Simulation summary

SrMg2N2 in P4mm (-1% uniaxial strain along [100]) was studied in LDA, where its theoretical smallest direct gap equals 1.399 eV.
potassium tetrafluorogallate in I-4m2 was studied in PET-MAD-S 1.6+D3(BJ) (machine-learned potential), where its formation energy equals -2.9 eV/atom.
ordered Mg0.75Hg0.25F2 in Pmmm was studied in PBE, where its mean electron effective mass equals 0.72 m_e.
Within MACE-MPA-0+D3(BJ) (machine-learned potential), titanium orthosilicate in F-43m is found to have a longitudinal speed of sound in a polycrystal of 8.686 km/s, a transverse speed of sound in a polycrystal of 3.729 km/s and an elastic Debye temperature of 456.7 K.
Within PBEsol, tantalum(V) oxide in Pmmn (+1.5% uniaxial strain along [001], other dimensions held) (remark: doubtful) is found to have a hole mass (harmonic mean over directions) of 2.268 m_e.
Within r2SCAN, LaBiAl2O6 in Fm-3m is found to have a formation energy of -3.0 eV/atom.
ordered GeS0.5Se0.5 in P21/m (+3.6% biaxial strain in the (001) plane) was studied in rev-vdW-DF2 (remark: doubtful), where its hole mass (harmonic mean over directions) equals 0.585 m_e.
Within PBE+D3(BJ), ordered Sn0.5Si0.5O2 in I41md (+0.5% uniaxial strain along [001]) is found to have a hole mass (harmonic mean over directions) of 1.445 m_e.
Within GFN1-xTB (tight binding), Si11C in Pm (-0.5% biaxial strain in the (001) plane) is found to have a volume of 20 Å³/atom.
Within SevenNet-0+D3(BJ) (machine-learned potential), AlPb2NbO6 in I4mm (Amm2 order with 100% unlike pairs) is found to have a volume of 12 Å³/atom.
PtCo3SnS2 in R-3m was studied in PBEsol, where its volume equals 14 Å³/atom.
Within r2SCAN, Zr3GeO8 in Pmmm is found to have a volume of 12 Å³/atom. In experiments on Zr3GeO8 (I-42m), the volume is 10.91 Å³/atom (diffraction).
Within PBEsol, L11 NiCu in R-3m (+3% uniaxial strain along [0001], other dimensions held) is found to have a mean Fermi velocity of 3.510 10⁵ m/s, a largest spin moment on one atom of 0.154 μB, an energy relative to the unstrained cell of 9.593 meV/atom and a uniaxial stress, positive in tension of 9.508 GPa.
cobalt monogermanide in R-3m (+1% biaxial strain in the (11-20) plane) was studied in PBEsol, where its volume equals 12 Å³/atom.
Within PBE, gallium orthoniobate in Pmc21 is found to have a density of 4.940 g/cm³, a mean distance to the nearest neighbour of 1.943 Å, a lattice constant a of 3.031 Å, a lattice constant b of 5.026 Å, a lattice constant c of 10.00 Å and a mean distance from the Nb site to its 6 nearest neighbours of 2.000 Å.
defect chalcopyrite zinc indium telluride was studied in r2SCAN, where its formation energy equals -0.5 eV/atom.